Computed values

ordered In$_{0.5}$Ga$_{0.5}$P$_{0.75}$Sb$_{0.25}$ (space group P3m1, trigonal)
functional: rev-vdW-DF2
theoretical E$_{gap}$: 0.00 eV

FeGeSi (space group Ima2, orthorhombic), +3.6% shear strain between [001] and [100]
functional: PBEsol
N(E) within ~0.2 eV of E$_{F}$: 0.415 states/eV per atom
spin polarization near the Fermi level: -23.80 %
largest atomic spin magnetic moment: 1.262 μ_B

Nb4S3Se5 (space group Cm)
functional: PBE+D3(BJ)
atomic volume: 20.4 Å³ per atom

SnPbGeSi (space group Pmm2), +3% biaxial strain in the (001) plane
functional: PET-OMAD-S (machine-learned potential)
strain energy: 9.250 meV atom⁻¹
average of the two in-plane principal stresses (tension taken as positive): 1.667 GPa

TaNbMo2 (space group P2/m)
functional: PBEsol
formation enthalpy: -0.10 eV atom⁻¹

Os$_{2}$HgZn$_{4}$Ga (space group R-3m, rhombohedral)
functional: PBE
N(E) within ~0.2 eV of E$_{F}$: 0.417 states/eV per atom

K$_{2}$SnWO$_{6}$ (space group Fm-3m, cubic)
functional: PET-OMat-S (machine-learned potential)
atomic volume: 13.2 Å³ per atom

ordered Ga$_{0.75}$Al$_{0.25}$P$_{0.25}$As$_{0.75}$ (space group Amm2, orthorhombic), +1.6% uniaxial strain along [010]
functional: GLLB-SC
CBM effective mass: 0.07 m_e

K$_{2}$Ge$_{2}$CS (space group P3m1, trigonal)
functional: r2SCAN
theoretical E$_{gap}$: 0.00 eV

h-boron nitride (space group P6$_{3}$/mmc, hexagonal), +0.75% uniaxial strain along [0001]
functional: rev-vdW-DF2
average lateral strain: 0.002 %

body-centered cubic elemental magnesium
functional: LDA
bulk modulus B$_{0}$: 41 GPa
observed: Mg (P63/mmc): bulk modulus = 35.4 GPa (300 K)

tungstic oxide (space group P-42$_{1}$m, tetragonal)
functional: PET-MAD-S 1.6 (machine-learned potential)
atomic volume: 13.9 Å³ per atom
observed: WO3 (P21/c): volume = 13.22 Å³/atom (diffraction)